Computed values

MgZn3S3Te (Amm2) was studied in MACE-MPA-0 (machine-learned potential), where its E_f equals -0.8 eV atom⁻¹. Within RPBE, a substitutional carbon impurity at the nitrogen site (C_N) (next to 2 Hf and 4 Ti) in hafnium titanium nitride (HfTi5N6) (P-1) (sublattice concentration 1/12) is found to have an electronic DOS in a window of about ±0.4 eV centered on the Fermi energy of 0.393 states/eV per atom. Within HSE06 hybrid DFT, Sb2S3 (C2/m) is found to have a calculated band gap of 0.6 eV. In the lab, Sb2S3 (orthorhombic) shows a band gap of 1.7 eV (0 K, approximate). Within GGA-PBE, In3Al2GaP2As4 (C2) is found to have an electron effective mass m* of 0.05 m₀. The (110) surface of HfZrO4 (I41/a) (5.4 Å film) was studied in PET-MAD-S 1.6 (machine-learned potential), where its surface formation energy equals 1.9 J/m². The (010) surface of Ga3AlAs4 (Cm) (4.1 Å film) was studied in GGA-PBE, where its surface formation energy equals 0.5 J/m². A two-dimensional (2D) nanosheet of ZrSeTe (P3m1) (1 layer thick) was studied in DFT-LDA, where its WF equals 5.2 eV. Within r2SCAN meta-GGA, B2 PdAl (Pm-3m) is found to have an electronic DOS in a window of about ±0.2 eV centered on the Fermi energy of 0.299 states/eV per atom and an average electron speed at the Fermi level of 11.00 10⁵ m/s. A (110) slab of tetragonal AISe (d_slab = 6.4 Å) was studied in r2SCAN meta-GGA, where its nearest-neighbor distance averaged over all atoms equals 2.558 Å, its vertical distance between the film's topmost and bottommost nuclei equals 5.038 Å and its shortest interatomic distance d_min equals 2.507 Å. hafnium zirconium titanium oxide (Hf2ZrTiO8) (Pm) was studied in GGA-PBE, where its lattice constant a equals 6.369 Å, its lattice parameter b equals 3.971 Å and its lattice constant c equals 9.516 Å. A (0001) slab of rhenium (P63/mmc) (d_slab = 4.5 Å) was studied in SevenNet-0 (machine-learned potential), where its surface formation energy equals 1.6 J/m². Within DFT-LDA, hafnium titanium nitride (HfTi2N3) (P-3m1) (remark: doubtful: it includes the strain energy of another functional's geometry) is found to have an E_f of -2.2 eV atom⁻¹. Within GGA-PBEsol, GeSi2N4 (R3m) is found to have a lattice constant a of 5.581 Å and a lattice constant c of 13.74 Å. A substitutional arsenic impurity at the tellurium site (As_Te) (site 3 of 4) in W3MoSe4Te4 (Pm) (sublattice concentration 1/8) was studied in optB88-vdW, where its substitution energy equals 0.5 eV. Within PW91, a (110) slab of chalcopyrite magnesium silicon nitride (d_slab = 8.2 Å) is found to have an electron affinity of 2.8 eV. Within BLYP, the (100) surface of α-cristobalite SiO2 (P41212) (10.2 Å film) is found to have an electron affinity of 4.7 eV. Experiment gives SiO2 (amorphous) an electron affinity of 0.9 eV (300 K, approximate). A substitutional magnesium impurity at the aluminum site (Mg_Al) (site 2 of 3) in Ga3Al3N5P (P3m1) (sublattice concentration 1/9) was studied in PET-OMat-S (machine-learned potential), where its substitution energy equals 1.1 eV. A two-dimensional (2D) nanosheet of 4H-stannic selenide (3-layer-thick film) was studied in HSE06@PBE, where its calculated smallest direct gap equals 1.364 eV. As measured, SnSe2 (phase not stated) has a smallest direct gap of 1.97 eV (single crystal, 77 K, allowed direct transitions, n-type, optical absorption). Within GGA-PBE, a (110) slab of mercury(II) telluride (F-43m) (d_slab = 7.1 Å) is found to have a calculated band gap of 0.7 eV. As measured, bulk HgTe (F-43m) has a band gap of 0 eV (a semimetal, at an unstated temperature). Within DFT-LDA, a (11-20) slab of lead tin antimonide (PbSnSb2) (P-6m2) (d_slab = 5.1 Å) is found to have a nearest-neighbor distance averaged over all atoms of 2.922 Å, a vertical distance between the film's topmost and bottommost nuclei of 2.878 Å and a shortest interatomic distance d_min of 2.878 Å. Within SevenNet-l3i5 (machine-learned potential), lithium metagermanate (Cmc21) is found to have an E_f of -2.0 eV atom⁻¹. sodium scandium niobium nitride (Na4ScNbN4) (P2/m) was studied in PET-OMat-S (machine-learned potential), where its average volume per atom equals 16 Å^3/atom. Within rVV10, a sheet of 1T-CrTe2 (P-3m1) (2 layers) is found to have a nearest-neighbor distance averaged over all atoms of 2.724 Å, a thickness d from the bottommost to the topmost atom of 9.431 Å and an avg. interlayer spacing of 6.232 Å. Within r2SCAN meta-GGA, a substitutional nitrogen atom (N_C) (site 1 of 2) in graphite (carbon) (P63/mmc) (with 3.57% nitrogen) (remark: doubtful) is found to have a net spin magnetization integrated over the cell of 0.125 μ_B and a maximum spin magnetic moment on a single atom of 0.017 μ_B. Cu (Fm-3m) was studied in GGA-PBEsol, where its lattice constant a equals 3.567 Å. As measured, it has a = 3.61 Å (fcc, 298 K). Within GGA-PBEsol, RbNiCl3 (P63/mmc) (remark: not the ground state) is found to have an average volume per atom of 24 Å^3/atom. Measurements on it find a volume of 24.74 Å³/atom (diffraction). Within GGA-PBEsol, a (010) slab of Nb-W compound NbW (Cmmm) (d_slab = 11.3 Å) is found to have a surface formation energy of 2.9 J/m². Within PET-OMat-S (machine-learned potential), niobium manganese boride (NbMnB2) (Amm2) is found to have an E_f of -0.5 eV atom⁻¹. Pt3Se4Te2 (C2/m) was studied in DFT-LDA (remark: doubtful: it includes the strain energy of another functional's geometry), where its E_f equals -0.4 eV atom⁻¹. Within DFT-LDA, the (010) surface of CoPtAl2 (Pmc21) (10.3 Å film) is found to have an electronic DOS in a window of about ±0.2 eV centered on the Fermi energy of 0.745 states/eV per atom. Within GGA-PBEsol, a (11-20) slab of Pb3SSeTe (P3m1) (d_slab = 8.9 Å) is found to have an IP of 4.8 eV. The (100) surface of SnSi2CGe2 (Imm2) (7.5 Å film) was studied in GGA-PBEsol, where its surface formation energy equals 1.2 J/m².